{"formula": "NaYS2", "sg": "R-3m", "xc": "DFT-r2SCAN", "formation energy [eV/atom]": -2.17}
{"formula": "tetragonal Cu2Zn", "sg": "I4/mmm", "case": "neutral O interstitial, periodic cell with 27 atoms", "xc": "PBE+D3", "density of states within about 0.4 eV of the Fermi level [states/eV per atom]": 0.262}
{"formula": "double perovskite MgLa2TiO6", "case": "(010) face, d_slab = 5.7 Å", "xc": "DFT (LDA)", "ionization potential [eV]": 5.47}
{"formula": "monoclinic MgZn2O3", "sg": "Cm", "xc": "DFT (LDA)", "volume [Å³/atom]": 11.5}
{"formula": "BiSbTe3", "case": "two-dimensional crystal", "xc": "DFT-PBEsol", "lattice constant a [Å]": 4.278, "lattice constant b [Å]": 7.419, "height between the outermost atoms [Å]": 7.436}
{"formula": "PdTe2 (palladium ditelluride)", "case": "(10-10)-oriented film, slab thickness of about 11 Å", "xc": "DFT-PBEsol", "remark": "doubtful", "density of states within about 0.2 eV of the Fermi level [states/eV per atom]": 0.327}
{"formula": "rhombohedral vanadium sesquioxide", "case": "(0001) face, d_slab = 9.5 Å", "xc": "SevenNet-l3i5 (machine-learned potential)", "surface energy [J/m2]": 1.34}
{"formula": "orthorhombic V3B4", "sg": "Immm", "expt.": "volume = 8.62 Å³/atom (295 K, diffraction)", "xc": "MACE-MPA-0 (machine-learned potential)", "volume [Å³/atom]": 8.6}
{"formula": "rhombohedral Ti5Al2C3", "sg": "R-3m", "case": "neutral C vacancy (site 1 of 2), periodic cell with 40 atoms", "xc": "DFT-PBEsol", "mean outward shift of the defect site's first shell of neighbours [Å]": 0.062, "largest shift of a host atom [Å]": 0.064}
{"formula": "SnSi2Ge3", "sg": "P3m1", "xc": "DFT-PBEsol", "bulk modulus [GPa]": 69}
{"formula": "Zr6CN5", "sg": "Cmmm", "case": "(010) surface, 6.9 Å film", "xc": "DFT-PBE", "remark": "doubtful: it includes the strain energy of another functional's geometry", "surface energy [J/m2]": 1.31}
{"formula": "cubic barium chloride", "case": "(111) face, d_slab = 8.5 Å", "xc": "DFT-PBE", "calculated smallest direct gap [eV]": 5.452}
{"formula": "GeSe (germanium selenide)", "case": "As-on-Se substitution in a sheet, at an equibiaxial in-plane strain of -1%, 1 of every 16 replaced", "xc": "PBE+D3(BJ)", "remark": "doubtful: it includes the strain energy of another functional's geometry", "substitution energy [eV]": 1.54}
{"formula": "M'-type yttrium tantalate", "case": "(010) face, d_slab = 5.4 Å", "xc": "DFT-PBEsol", "surface energy [J/m2]": 0.68}
{"formula": "orthorhombic W3Ge2Si4", "sg": "Fmm2", "xc": "DFT-PBEsol", "density of states within about 0.4 eV of the Fermi level [states/eV per atom]": 0.182}
{"formula": "monoclinic HfGeZrTiO8", "sg": "P2", "xc": "r2SCAN+D3(BJ)", "transverse speed of sound in a polycrystal [km/s]": 3.088, "elastic Debye temperature [K]": 447.5}
{"formula": "zinc-blende cadmium selenide", "sg": "F-43m", "case": "(110) face, d_slab = 11.0 Å", "expt.": "CdSe (hexagonal, P63mc): electron affinity = 4.95 eV", "xc": "r2SCAN+D4", "electron affinity [eV]": 4.39}
{"formula": "hexagonal Mn3Sn", "sg": "P6_3/mmc", "case": "Pb-on-Sn substitution, x_Pb = 16.7%", "xc": "DFT-PBEsol", "lattice constant a [Å]": 5.388, "lattice constant c [Å]": 4.253, "mean distance from the doped site to its 12 nearest neighbours [Å]": 2.736, "change in volume per atom [%]": 0.869}
{"formula": "trigonal ReSSe", "sg": "P-3m1", "xc": "DFT-PBEsol", "density of states within about 0.2 eV of the Fermi level [states/eV per atom]": 0.544}
{"formula": "tetragonal CsOs2O6", "sg": "I4_1/amd", "case": "H-on-O substitution, 1/24 substitution", "xc": "DFT-PBEsol", "substitution energy [eV]": 2.32}
{"formula": "BaSrZrTiO6", "sg": "Pmmm", "xc": "MACE-MPA-0 (machine-learned potential)", "bulk modulus [GPa]": 157}
{"formula": "monoclinic K2TaNbO6", "sg": "Pm", "case": "neutral O vacancy (site 4 of 5), 30-site supercell, all Δμ = 0 relative to the elemental phases", "xc": "DFT-PBEsol", "formation energy [eV]": 5.40}
{"formula": "orthorhombic Ga2PAs", "sg": "Pmn2_1", "case": "(100) face, d_slab = 4.0 Å", "xc": "DFT-PBE", "mean distance to the nearest neighbour [Å]": 2.343, "distance between the film's outermost nuclei [Å]": 2.572, "shortest distance between two atoms [Å]": 2.308}
{"formula": "B20 cobalt monogermanide", "case": "neutral Ge vacancy, periodic cell with 32 atoms", "xc": "DFT-PBEsol", "mean outward shift of the defect site's first shell of neighbours [Å]": -0.033, "largest shift of a host atom [Å]": 0.142}
{"formula": "zinc-blende cadmium sulfide", "case": "(110) face, d_slab = 12.4 Å", "expt.": "CdS (phase not stated): ionisation energy = 6.7 eV (single crystal, (110) face, 1x1 surface)", "xc": "DFT-PBE", "ionization potential [eV]": 5.99}
{"formula": "orthorhombic Si4C3Ge", "sg": "Pmm2", "case": "neutral Ge vacancy, periodic cell with 32 atoms", "xc": "DFT-PBEsol", "density of states within about 0.4 eV of the Fermi level [states/eV per atom]": 0.091}
{"formula": "monoclinic In2GaAl3N6", "sg": "Cm", "case": "neutral N vacancy (next to 2 Al, 1 Ga and 1 In), periodic cell with 36 atoms", "xc": "DFT-PBEsol", "mean outward shift of the defect site's first shell of neighbours [Å]": -0.023, "largest shift of a host atom [Å]": 0.273}
{"formula": "monoclinic HfZrO4 (HZO)", "sg": "P2_1/m", "case": "(010) face, d_slab = 7.2 Å", "xc": "DFT-PBE", "remark": "doubtful: it includes the strain energy of another functional's geometry", "surface energy [J/m2]": 0.93}
{"formula": "trigonal CdMgSTe", "sg": "P3m1", "case": "(11-20) face, d_slab = 8.6 Å", "xc": "PBE+D3", "calculated band gap [eV]": 2.13}
{"formula": "trigonal InGaAs2", "sg": "P3m1", "case": "(11-20) face, d_slab = 4.1 Å", "xc": "DFT-PBEsol", "electron affinity [eV]": 3.75}
{"formula": "monoclinic HgP4", "sg": "P2_1/c", "xc": "DFT-r2SCAN", "shortest distance between two atoms [Å]": 2.182}
{"formula": "orthorhombic HfTiSi4", "sg": "F222", "case": "Ta-on-Hf substitution, 1/6 substitution", "xc": "DFT-r2SCAN", "remark": "doubtful: it includes the strain energy of another functional's geometry", "substitution energy [eV]": -0.12}